First-principles data

Measurements on La2MoO6 (I-42m) find a band gap of 3.65 eV (powder, absorption edge from reflection spectrum).
Task: estimate the HSE06 result for La₂MoO₆ (I4̄2m, No. 121).
Answer: calculated lowest direct bandgap 5.15 eV

Q: What does HSE06 give for Ba₂ZnMoO₆ (Fm3̄m, No. 225)?
A: The calculated lowest direct bandgap is 3.67 eV.

Task: estimate the HSE06 result for Sc₂CI₂ (R3̄m, No. 166).
Answer: calculated lowest direct bandgap 1.91 eV

Experimentally, CuInSnS4 (I-4) has a band gap of 1.4 eV (nanostructure, UV-vis absorption).
Task: estimate the HSE06 result for CuInSnS₄ (Imma, No. 74).
Answer: calculated lowest direct bandgap 1.53 eV